crystal & space group & system & measured & theory & remark & result \\
\hline
HfTi2N3 & P-3m1 & Zr substituting for Hf, 25% Zr & - & WC & doubtful: the k-mesh, or the interpolation on it, may be too coarse & density of states N(E) averaged over approximately E_F ± 0.4 eV 0.383 states/eV per atom \\
(010)-oriented CoPtNi surface & Imm2 & 7.3-Å-thick slab & - & DFT-PBE & - & surface energy σ 2.2 J m-2 \\
Li18Si5Ge3 & P3m1 & - & - & DFT-r2SCAN & doubtful: it includes the strain energy of another functional's geometry & formation energy referenced to the P63/mmc phases of Li9Ge4 and Li9Si4 2.371 meV/atom \\
Ti3MoAl8 & Amm2 & neutral C interstitial, 36-atom cell & - & DFT (LDA) & - & density of states N(E) averaged over approximately E_F ± 0.4 eV 0.563 states/eV per atom \\
Al4P3Sb & Cm & - & - & DFT-r2SCAN & - & mean atomic volume 23 Å³/atom \\
Ta2GaC & - & (10-10) film, about 8 Å thick (on the ordered crystal's own axes), with Li for the outermost Ga & - & DFT-PBEsol & - & work function φ 3.5 eV \\
(110)-oriented beta-SiC surface & - & 6.2 Å thick hydrogen-passivated film & bulk SiC (3C, F-43m): band gap = 2.36 eV (approximate) & optB88-vdW & - & computed bandgap 2.6 eV \\
TaNb2CN2 & P3m1 & - & - & RPBE & doubtful: it includes the strain energy of another functional's geometry & enthalpy of formation -0.9 eV/atom \\
alpha-Si3N4 & - & - & optical gap = 5.6 eV (powder, diffuse reflectance edge) & revPBE & - & computed largest spacing between adjacent energy levels near the Fermi level 4.607 eV; computed HOMO-LUMO energy gap ΔE_HL 4.607 eV \\
PdTiMoS6 & Cm & point defect Sb(S) (site 1 of 6), 1 in every 30 substituted & - & optB88-vdW & doubtful: it includes the strain energy of another functional's geometry & ΔE_sub 1.3 eV \\
1T-HfS2 & P-3m1 & sheet, 4 layers & - & PBE+D3(BJ) & - & hole conductivity effective mass (directional harmonic mean) 2.437 m_0 \\
HfZrO4 & P-4m2 & point defect V(O)^0 (10-fold site), (001)-oriented, in-plane biaxial strain of +2.4%, supercell size 48 atoms & - & DFT (LDA) & - & computed largest spacing between adjacent energy levels near the Fermi level 2.496 eV; computed HOMO-LUMO energy gap ΔE_HL 0.980 eV \\
(100)-oriented Nb2Mo3 surface & C2/m & 19.4-Å-thick slab & - & DFT-r2SCAN & - & density of states N(E) averaged over approximately E_F ± 0.2 eV 0.608 states/eV per atom \\
Al4P3As & I212121 & - & - & PET-MAD-S 1.6+D3(BJ) (machine-learned potential) & - & B_0 79 GPa \\
MgCd3Zn2S6 & P3m1 & point defect In(Zn) (site 2 of 2), 1 in every 6 substituted & - & DFT-PBE & doubtful: the moment doesn't fit the electron count, so bands are partly filled on this k-mesh & computed largest spacing between adjacent energy levels near the Fermi level 0.983 eV; computed HOMO-LUMO energy gap ΔE_HL 0.000 eV \\
(010)-oriented Pt2AgCu3 surface & Amm2 & 3.7-Å-thick slab & - & DFT-PBEsol & - & surface energy σ 1.7 J m-2 \\
GaAs & - & thin (110)-oriented layer, thickness ~8 Å, Sb replacing the outermost As atoms & - & DFT (LDA) & - & IP 4.7 eV \\
Mo3ReS8 & Pm & sheet, 1 layer & - & PBE+D3(BJ) & - & cleavage energy 0.6 J m-2 \\
(001)-oriented B20 MnSi surface & - & 4.5-Å-thick slab & - & BLYP & doubtful: it includes the strain energy of another functional's geometry & surface energy σ 1.4 J m-2 \\
InAs & - & (110) film, about 9 Å thick & - & r2SCAN+rVV10 & - & computed bandgap 1.2 eV \\
(10-10)-oriented LiGaS2 surface & P-3m1 & 15.3-Å-thick slab & - & PET-OMAD-S (machine-learned potential) & - & surface energy σ 0.5 J m-2 \\
(110)-oriented HfTi2 surface & C2/m & 8.8-Å-thick slab & - & DFT-PBE & - & work function φ 3.5 eV \\
HfZr3C4 & Pm-3m & - & - & r2SCAN+rVV10 & - & density of states N(E) averaged over approximately E_F ± 0.4 eV 0.132 states/eV per atom \\
Al5PAs4 & I-4m2 & (100) surface, 4.0 Å film & - & DFT-PBEsol & - & electron affinity 3.8 eV \\